Benchmark for Cu3Sn (Cmcm)

Poisson's ratio: calculated: DFT-r2SCAN 0.33 | measured: 0.32 (by the pulse-echo method)
Bulk modulus: calculated: DFT-r2SCAN 125 GPa | measured: 113.8 GPa (by the pulse-echo method)